DFT results

- Ba₄Bi₃ [I4̄3d]: DFT (r2SCAN) unit cell dimension a 10.67 Å [experimental value: a = 10.55 Å (single crystal, single-crystal X-ray diffraction)]
- TlYS₂ [R3̄m]: DFT (r2SCAN) unit cell dimension a 4.018 Å, unit-cell edge length c 22.50 Å [experimental value: a = 4.04, c = 22.47 Å (alpha-NaFeO2 type)]
- Ge₇C [P3m1]: DFT (PBEsol) unit cell dimension a 3.822 Å, unit-cell edge length c 12.72 Å
- PdAuSn₈ [C222]: DFT (PBE) unit cell dimension a 6.594 Å, lattice constant b 11.73 Å, unit-cell edge length c 6.633 Å, mass per unit volume 8.110 g/cc, average nearest-neighbor distance 2.844 Å, shortest interatomic distance 2.831 Å
- In₂GaSb₃ [P3m1]: DFT (PBEsol) unit cell dimension a 4.517 Å, unit-cell edge length c 11.08 Å, mass per unit volume 5.637 g/cc, average nearest-neighbor distance 2.735 Å, shortest interatomic distance 2.652 Å
- beta-LiPb [Pm3̄m]: DFT (PBEsol) unit cell dimension a 3.504 Å, mass per unit volume 8.262 g/cc, average nearest-neighbor distance 3.035 Å, shortest interatomic distance 3.035 Å [experimental value: a = 3.52 Å (CsCl type)]
- B20 OsSi: DFT (PBE) unit cell dimension a 4.793 Å [experimental value: a = 4.728 Å (powder)]
- ordered Cd₀.₅Zn₀.₅Se [P3m1]: DFT (PBEsol) unit cell dimension a 4.121 Å, unit-cell edge length c 6.825 Å
- chalcopyrite AgInSe₂, zinc atom occupying a silver lattice site (Zn_Ag), 12.5% Zn doping: DFT (r2SCAN) unit cell dimension a 6.112 Å, unit-cell edge length c 12.01 Å, avg. dopant–NN distance (4 neighbors) 2.509 Å, change in average atomic volume -0.064 %
- TaMoS₄ [P6̄m2], rhenium atom occupying a molybdenum lattice site (Re_Mo), site fraction 1/4: PBE+D3(BJ) unit cell dimension a 3.220 Å, unit-cell edge length c 11.87 Å, avg. dopant–NN distance (6 neighbors) 2.399 Å, change in average atomic volume -1.686 %
- NbW₂Mo [Imm2]: DFT (PBE) unit cell dimension a 3.200 Å, lattice constant b 4.539 Å, unit-cell edge length c 9.047 Å, mass per unit volume 14.06 g/cc, average nearest-neighbor distance 2.759 Å, shortest interatomic distance 2.751 Å
- ordered Hf₀.₅Zr₀.₂₅Ti₀.₂₅Si [Pm], arsenic atom occupying a silicon lattice site (As_Si) (site 1 of 4), site fraction 1/16: DFT (PBE) unit cell dimension a 5.224 Å, lattice constant b 3.768 Å, unit-cell edge length c 6.853 Å, avg. dopant–NN distance (9 neighbors) 2.715 Å, change in average atomic volume 0.403 %
- η-Zr₄Ru₂N: DFT (r2SCAN) unit cell dimension a 12.37 Å [experimental value: a = 12.3 Å (powder, X-ray diffraction)]
- W₂MoSi₆ [C222]: DFT (r2SCAN) unit cell dimension a 4.582 Å, lattice constant b 7.941 Å, unit-cell edge length c 6.600 Å
- SrPb₃S₂Se₂ [R3̄m], barium atom occupying a strontium lattice site (Ba_Sr), site fraction 1/4: DFT (PBEsol) unit cell dimension a 4.285 Å, unit-cell edge length c 41.94 Å, avg. dopant–NN distance (6 neighbors) 3.164 Å, change in average atomic volume 1.157 %
- WVS₂Te₂ [P3m1], bromine atom occupying a tellurium lattice site (Br_Te) (next to 3 W), 12.5% Br doping: PBE+D3(BJ) unit cell dimension a 3.314 Å, unit-cell edge length c 12.61 Å, avg. dopant–NN distance (3 neighbors) 2.601 Å, change in average atomic volume -1.874 %
- MoPb₂ [P3₂12], phosphorus atom occupying a lead lattice site (P_Pb), site fraction 1/18: DFT (PBEsol) unit cell dimension a 5.466 Å, unit-cell edge length c 7.496 Å, avg. dopant–NN distance (14 neighbors) 3.223 Å, change in average atomic volume -0.008 %
- 4H-Au: DFT (PBEsol) unit cell dimension a 2.868 Å, unit-cell edge length c 9.538 Å, mass per unit volume 19.26 g/cc, average nearest-neighbor distance 2.868 Å, shortest interatomic distance 2.868 Å [experimental value: Au (Fm-3m): density = 19 g/cm³ (298 K)]
- TiSnS₄ [C2/m]: PBE+D3(BJ) unit cell dimension a 12.65 Å, lattice constant b 3.523 Å, unit-cell edge length c 6.244 Å, mass per unit volume 4.002 g/cc, average nearest-neighbor distance 2.468 Å, lattice angle β of the conventional cell 118.5 degrees
- Mg4ZnO5 [C2/m], F substituting for O (next to 4 Mg and 2 Zn), 20% F: DFT (PBEsol) unit cell dimension a 10.19 Å, lattice constant b 2.977 Å, unit-cell edge length c 7.836 Å, avg. dopant–NN distance (6 neighbors) 2.338 Å, change in average atomic volume 8.410 %
- Ga5InN6 [R3], Zn substituting for Ga (site 2 of 3), 20% Zn: DFT (r2SCAN) unit cell dimension a 5.617 Å, unit-cell edge length c 15.99 Å, avg. dopant–NN distance (4 neighbors) 2.002 Å, change in average atomic volume 0.587 %
- GaAl3P3As [Cm], under -1% of biaxial strain in the (001) plane (on the ordered crystal's own axes): DFT (PBEsol) unit cell dimension a 12.80 Å, lattice constant b 3.861 Å, unit-cell edge length c 6.800 Å
- ordered Ba₀.₅Sr₀.₅TaO₃ [P4/mmm], chlorine atom occupying an oxygen lattice site (Cl_O) (site 1 of 3), site fraction 1/24: DFT (r2SCAN) unit cell dimension a 4.059 Å, unit-cell edge length c 8.355 Å, avg. dopant–NN distance (2 neighbors) 2.337 Å, change in average atomic volume 2.767 %
- In₂GaP₃ [P3m1]: DFT (r2SCAN) unit cell dimension a 4.069 Å, unit-cell edge length c 20.02 Å
- NbSiC₂ [R3m], bismuth atom occupying a silicon lattice site (Bi_Si), site fraction 1/7: DFT (PBEsol) unit cell dimension a 3.224 Å, unit-cell edge length c 16.91 Å, avg. dopant–NN distance (4 neighbors) 2.357 Å, change in average atomic volume 4.446 %
- Bi₃Te₂Se [P3m1]: PBE+D3(BJ) unit cell dimension a 4.355 Å, unit-cell edge length c 23.42 Å
- cotunnite-type CaH₂, barium atom occupying a calcium lattice site (Ba_Ca), site fraction 1/8: DFT (PBEsol) unit cell dimension a 5.924 Å, lattice constant b 3.625 Å, unit-cell edge length c 6.815 Å, avg. dopant–NN distance (9 neighbors) 2.581 Å, change in average atomic volume 6.805 %
- Si3CGe2 [P3m1]: DFT (LDA) unit cell dimension a 3.614 Å, unit-cell edge length c 9.044 Å
- NbP [I4₁md]: DFT (PBEsol) unit cell dimension a 3.319 Å, unit-cell edge length c 11.28 Å [experimental value: a = 3.334, c = 11.378 Å (β, NbAs type)]
- ordered In₀.₇₅Ga₀.₂₅Te₀.₂₅Se₀.₇₅ [P3m1], sulfur atom occupying a selenium lattice site (S_Se) (site 3 of 3), site fraction 1/12: PBE+D3(BJ) unit cell dimension a 4.030 Å, unit-cell edge length c 16.51 Å, avg. dopant–NN distance (3 neighbors) 2.554 Å, change in average atomic volume -0.657 %
- Mg3Zn2O5 [R-3m]: DFT (PBE) unit cell dimension a 6.062 Å, unit-cell edge length c 37.09 Å
- ordered Sc₀.₅Al₀.₅N [C2/m], germanium atom occupying an aluminum lattice site (Ge_Al) (site 2 of 2), site fraction 1/6: DFT (PBE) unit cell dimension a 15.92 Å, lattice constant b 3.059 Å, unit-cell edge length c 5.356 Å, avg. dopant–NN distance (6 neighbors) 2.165 Å, change in average atomic volume 1.298 %